Simulation summary

| crystal | space group | case | method | remark | highest zone-center phonon [cm-1] | experiment |
|---|---|---|---|---|---|---|
| MoGe | P2_13 | - | DFT (r2SCAN) | without LO-TO splitting | 304 | - |
| Ag2Ga2SSe3 | C2 | +1.6% biaxial strain parallel to (001) | N12 | without LO-TO splitting | 322 | - |
| RbK3Na2As2 | P3m1 | uniaxial strain ∥ [11-20]: -3% | DFT (r2SCAN) | without LO-TO splitting | 178 | - |
| VWGe2Si2 | C2/m | - | PET-MAD-S 1.6 (machine-learned potential) | without LO-TO splitting | 379 | - |
| MgTlO6Br | P312 | - | hybrid DFT (HSE06) | without LO-TO splitting | 697 | - |
| Al2SSe2 | Cc | on the lattice of Ga2SSe2 | DFT (r2SCAN) | without LO-TO splitting | 491 | - |
| CaYC4 | Cmmm | +3% axial strain along [001] at fixed cross-section | DFT (r2SCAN) | without LO-TO splitting | 1822 | - |
| Sr2Mn2OTe2F2 | I4/mmm | - | hybrid DFT (HSE06) | without LO-TO splitting | 361 | - |
| CuGa5Te8 | P-42m | - | DFT (r2SCAN) | without LO-TO splitting | 235 | - |
| CaNi2InZn2 | P-3m1 | in the CaNi2AgZn2 lattice | DFT (PBEsol) | without LO-TO splitting | 233 | - |
| Ba2VO4 | I4/mmm | - | DFT (r2SCAN) | without LO-TO splitting | 558 | - |
| Si4GeSn3 | Cmm2 | +4.5% biaxial strain parallel to (001) | PET-MAD-S 1.6 (machine-learned potential) | without LO-TO splitting | 391 | - |
| GaAl3N3Sb | P3m1 | - | rVV10 | without LO-TO splitting | 733 | - |
| Al5PSb4 | R3m | - | PET-OMAD-S (machine-learned potential) | without LO-TO splitting | 410 | - |
| Td-tungsten(IV) selenide | - | - | r2SCAN+D3(BJ) | without LO-TO splitting | 302 | WSe2 (P63/mmc): highest zone-centre phonon = 310 cm⁻¹ (resonant Raman scattering) |
| SrSnN2 | I-42d | - | DFT (PBEsol) | without LO-TO splitting | 655 | - |
| AgRuGa | Pmmm | - | SOGGA | without LO-TO splitting | 320 | - |
| Sn3PO4F3 | R3 | - | DFT (PBEsol) | without LO-TO splitting | 1025 | highest zone-centre phonon = 1058 cm⁻¹ (powder, FTIR absorption in KBr) |
| Hf5BN4 | I4/m | at 6 GPa | PET-OMAD-S (machine-learned potential) | without LO-TO splitting | 687 | - |
| molybdenum sesquioxide (Mo2O3) | R-3c | uniaxial strain ∥ [11-20]: +0.5% | DFT (PBEsol) | without LO-TO splitting | 723 | - |
| Ti2Ag | I4/mmm | uniaxial strain ∥ [001]: -1.5% | EAM (force field) | without LO-TO splitting | 245 | - |
| SrCaSc4O8 | F-43m | +2.25% biaxial strain parallel to (110) | DFT (r2SCAN) | without LO-TO splitting | 629 | - |
| Mg2AgInSe4 | I-42m | at 2 GPa | DFT (PBEsol) | without LO-TO splitting | 295 | - |
| TiCr3Al2 | P4/mmm | - | DFT (r2SCAN) | doubtful; without LO-TO splitting | 322 | - |
| chromium monoxide (CrO) | P4_2/mmc | - | CHGNet 0.3.0 (machine-learned potential) | not the ground state; without LO-TO splitting | 369 | - |
| In3AsSb2 | Pmm2 | - | DFT (r2SCAN) | without LO-TO splitting | 208 | - |
| Mg2Hg2SSe3 | P3m1 | - | DFT (r2SCAN) | without LO-TO splitting | 350 | - |
| Hg4Se3Te | R3m | - | PET-OMat-S (machine-learned potential) | without LO-TO splitting | 159 | - |
| Zr2RhP | Amm2 | - | DFT (PBEsol) | without LO-TO splitting | 338 | - |
| Ba2CuPtGe6 | Amm2 | - | DFT (r2SCAN) | without LO-TO splitting | 215 | - |
| Al2PAsO8 | Cmmm | - | r2SCAN+D3(BJ) | without LO-TO splitting | 904 | - |
| KAgZrF6 | P312 | at 20 GPa | DFT (PBEsol) | without LO-TO splitting | 620 | - |